In2Al2N3As [P3m1] by GGA-PBEsol → average volume per atom 15.6 A^3/atom
LuTaN2 [P6_3/mmc, hexagonal] by r²SCAN → average volume per atom 11.6 A^3/atom
PuIr3B2 [P6/mmm] by GGA-PBEsol → average volume per atom 13.2 A^3/atom
ScTiCuAl3 [P3m1, trigonal], 1 + 1 superlattice by OFR2 → average volume per atom 16.2 A^3/atom
La2MnRh2 [Immm] by GGA-PBEsol → average volume per atom 21.0 A^3/atom
Ta4Nb2Mo3W3 [R-3m, rhombohedral], 1 + 1 superlattice by HSE → average volume per atom 17.4 A^3/atom
Ti [Im-3m] by DFT-LDA → average volume per atom 15.8 A^3/atom; vs lab value: volume = 17.68 Å³/atom (298 K, diffraction)
RhCo4 [I4/m, tetragonal] by MACE-MPA-0 (machine-learned potential) → average volume per atom 11.8 A^3/atom
SrLaRh [Cmcm, orthorhombic] by GGA-PBEsol → average volume per atom 31.4 A^3/atom
Ca2AuN [Cmcm, orthorhombic] by SG4 → average volume per atom 19.2 A^3/atom; vs lab value: volume = 19.89 Å³/atom (diffraction)
hexagonal tungsten carbide [P-6m2, hexagonal] by GGA-PBEsol → average volume per atom 10.3 A^3/atom; vs lab value: volume = 10.32 Å³/atom (diffraction)
ordered Hf0.5Ti0.5Fe4Zn [P-4m2, tetragonal], 1 + 1 superlattice by SevenNet-l3i5 (machine-learned potential) → average volume per atom 12.6 A^3/atom
FeB-type zirconium monosilicide by r²SCAN → average volume per atom 17.7 A^3/atom; vs lab value: volume = 17.41 Å³/atom (diffraction)
Rb2Pt3S4 [Fmmm, orthorhombic] by GGA-PBEsol → average volume per atom 24.7 A^3/atom; vs lab value: volume = 25.59 Å³/atom (diffraction)
ordered BaGa3Si0.5Ge0.5 [Amm2, orthorhombic], 1 + 1 superlattice by GGA-PBEsol → average volume per atom 22.0 A^3/atom
ordered Ba0.5Sr0.5CdBiH [P4mm, tetragonal], 1 + 1 superlattice by PBEsol+D3(BJ) → average volume per atom 22.4 A^3/atom
PtIn2 [Fm-3m, cubic] by GGA-PBEsol → average volume per atom 21.6 A^3/atom; vs lab value: volume = 21.37 Å³/atom (diffraction)
Zr2CuRh [Cmmm, orthorhombic], 2 + 2 superlattice by GGA-PBEsol → average volume per atom 17.0 A^3/atom
MoGeO2 [R-3m, rhombohedral] by GGA-PBEsol → average volume per atom 11.7 A^3/atom
β-PdCu by r²SCAN → average volume per atom 13.2 A^3/atom; vs lab value: volume = 13.34 Å³/atom (diffraction)
HfZrO4 [P21], 4 + 4 superlattice by GGA-PBEsol → average volume per atom 11.1 A^3/atom
MnFe3PdNi [Pm] by GGA-PBEsol (remark: doubtful) → average volume per atom 11.6 A^3/atom
Nb4Cr2IrRh [P4/mmm, tetragonal], 1 + 1 superlattice by GGA-PBEsol → average volume per atom 15.0 A^3/atom
ordered HgGeSe0.5S0.5 [P2_1/m, monoclinic], 2 + 2 superlattice by PET-OMAD-S+D3(BJ) (machine-learned potential) → average volume per atom 21.2 A^3/atom
Ti4Ni3Pt3 [Amm2, orthorhombic], 1 + 1 superlattice by r²SCAN → average volume per atom 14.3 A^3/atom
Mn3Fe3Co2 [P2_1/m, monoclinic], 2 + 2 superlattice by r²SCAN → average volume per atom 10.0 A^3/atom
Pd4CoNi [P4/nmm] by EAM (force field) → average volume per atom 13.7 A^3/atom
Ga2RuIr [Fm-3m] by r²SCAN → average volume per atom 13.6 A^3/atom
rock salt vanadium carbide by MS2 → average volume per atom 8.9 A^3/atom; vs lab value: volume = 9.14 Å³/atom (diffraction)
scandium monoselenide [P6_3/mmc, hexagonal] by PET-MAD-S 1.6 (machine-learned potential) → average volume per atom 20.3 A^3/atom; vs lab value: ScSe (Fm-3m): volume = 20.09 Å³/atom (diffraction)
CrFe2Ru [I-4m2, tetragonal] by GGA-PBEsol (remark: doubtful) → average volume per atom 11.4 A^3/atom
AuAg [R-3m, rhombohedral] by MS2 → average volume per atom 16.8 A^3/atom